How well do first-principles methods describe C6H10INO2 (P-1)?

Volume
- calculated, r2SCAN+rVV10: 9.79 Å³/atom
- calculated, PET-OMat-S+D3(BJ) (machine-learned potential): 9.839 Å³/atom
- calculated, r2SCAN+D3(BJ): 9.937 Å³/atom
- calculated, HSE06+D3: 10.15 Å³/atom
- calculated, HSE06+D3(BJ): 10.01 Å³/atom
- measured: 10.57 Å³/atom (293 K, diffraction)